Calculated properties

compound & space group & case & theory & remark & result & experiment \\
\hline
Ti3SiN & P4/mmm & (001) surface & the study of adsorption in HSE06 (starting from r²SCAN's structures) & - & adsorption energy E_ads of H at the HSE06 level -0.69 eV & - \\
Nb4HfSb4 & I4/m, tetragonal & - & DFT (PBEsol) & - & cell volume per atom 21.1 Å3/atom & - \\
In2NiY & Cmcm, orthorhombic & (010) surface plane, no spin & DFT (r2SCAN) & - & E_vac − E_F 3.23 eV & - \\
Ta3TiO6 & R-3, rhombohedral & - & r²SCAN+rVV10 & - & density 8.85 g cm⁻³; decomposition energy ΔE_d (compound minus competing phases) -5 meV per atom; cohesive energy E_c 7.52 eV per atom & - \\
Sc4CSb2 & I4/mmm, tetragonal & (001) surface plane & the study of adsorption in BEEF-vdW (on RPBE's structures) & - & standard deviation of the oxygen adsorption energy over the BEEF-vdW ensemble 0.45 eV & - \\
ordered Hf0.5Zr2.5Si2 & P4/m, tetragonal & (111) surface plane & DFT (r2SCAN) & - & E_vac − E_F 4.07 eV & - \\
NiMoP2 & P63/mmc, hexagonal & aluminum at an interstitial site & DFT (r2SCAN) & with one Ni atom pushed out of its site, with the framework broken & binding energy for single-Al insertion -2.01 eV & - \\
CsBSe3 & P21/c, monoclinic & - & DFT (r2SCAN) & - & cell volume per atom 29.8 Å3/atom & volume 28.56 Å³/atom (diffraction) \\
Cu2Ge3O8 & C2/m & (100) surface & DFT (r2SCAN) & on (100), next to Cu and O & r2SCAN H2* dissociation barrier 0.64 eV; r2SCAN activation energy for H2 dissociation from the gas phase 0.545 eV; r2SCAN dissociative adsorption energy of H2 (adjacent fragments) 0.28 eV; E_TS for H2 dissociation in r2SCAN 0.54 eV & - \\
ScSbS3 & R-3m & - & r²SCAN+D4 & - & enthalpy of formation -1.18 eV per atom & - \\
Sn2MgLa & I-42m, tetragonal & - & DFT (r2SCAN) & - & density 6.05 g cm⁻³; decomposition energy ΔE_d (compound minus competing phases) 11 meV per atom; cohesive energy E_c 3.67 eV per atom; density of states at the Fermi energy 0.16 per eV per atom & - \\
Ta2AlC MAX phase & P63/mmc & (0001) surface & DFT (r2SCAN) & on the Al side of (0001), with the saddle 0.54 eV below the gas & r2SCAN activation energy for H2O dissociation from the gas phase 0.00 eV & - \\
VCaO2 & R-3m, rhombohedral & (10-14) surface plane & r²SCAN+U & with the H2O split & H2O adsorption energy at a metal or metalloid cation site -1.04 eV; adsorption energy difference (H2O minus NH3) at a metal or metalloid cation site -0.36 eV & - \\
rock-salt LaN & Fm-3m & (100) surface & DFT (r2SCAN) & - & ionization energy 2.97 eV & - \\
Ga5As3Te3 & Cm, monoclinic & (101) surface plane & DFT (r2SCAN) & - & surface energy 0.51 J m⁻² & - \\
Hf3MgN4 & C2/m, monoclinic & (31-1) surface plane & DFT (r2SCAN) & - & E_vac − E_F 1.91 eV & - \\
Al2FeZr6 & P-62m, hexagonal & - & DFT (r2SCAN) & - & shear modulus 52 GPa; elastic modulus (E) 134 GPa & - \\
NaTlO2 & R-3m & (10-14) surface & r²SCAN+rVV10 & - & semilocal EA 4.46 eV; ionisation energy I at the semilocal level 5.43 eV & - \\
HfW2O8 & P213 & - & G0W0 from r²SCAN & - & calculated E_g^G₀W₀ 6.33 eV & - \\
CaCrO4 & I41/amd & - & QSGW with the vertex & - & vertex-corrected QSGW band gap 5.19 eV; vertex-corrected QSGW direct band gap 5.19 eV & - \\
CuVTi & P4/nmm, tetragonal & (100) surface plane & DFT (r2SCAN) & - & surface energy 2.20 J m⁻² & - \\
ScSn7O16 & Immm & (010) surface & DFT (r2SCAN) & - & E_vac − E_F 7.99 eV & - \\
Ba2Mn2Bi2O & P63/mmc & - & DFT (r2SCAN) & - & cell volume per atom 28.9 Å3/atom & volume 28.68 Å³/atom (diffraction) \\
AlCo6Ge & P4/mmm, tetragonal & hydrogen at an interstitial site & DFT (r2SCAN) & - & binding energy for single-H insertion -0.79 eV; relaxation volume Ω_rel of an interstitial hydrogen atom 3.0 Å^3; change in total magnetization of the cell upon insertion of one H atom -0.18 μB & - \\
AgMn4O8 & Cm & - & hybrid DFT (HSE06) & - & cell volume per atom 10.6 Å3/atom & - \\
BiLuS3 & R3c, rhombohedral & - & DFT (r2SCAN) & - & shear modulus 24 GPa; elastic modulus (E) 65 GPa & - \\
CdRb2O2 & Pbcn, orthorhombic & - & hybrid DFT (HSE06) & - & calculated lowest direct bandgap 2.71 eV & - \\
Zr6N5 & C2/m, monoclinic & - & RPBE & - & DFT (RPBE) adsorption energy for H* -0.476 eV & - \\
Ir2BaSi2 & P21/c, monoclinic & (011) surface plane & DFT (r2SCAN) & - & r2SCAN-calculated energy of nondissociative adsorption of CH4 -0.14 eV & - \\
ZrIrSi & Pnma & - & DFT (r2SCAN) & - & elongation of the Wulff shape 1.02; equilibrium crystal shape (ECS) flatness 1.05; relative area of the most exposed facet family in the Wulff construction 29 %; mean specific surface energy of the Wulff polyhedron 2.208 J m⁻²; 5 nm particle formation energy -0.924 eV per atom; ECS sphericity 0.96 & - \\
WTaCsO6 & Ima2, orthorhombic & - & DFT (r2SCAN) & - & enthalpy of formation -2.73 eV per atom & - \\
AlPd2 & Cmmm, orthorhombic & - & DFT (r2SCAN) & - & net magnetization 0.00 Bohr magnetons per atom & - \\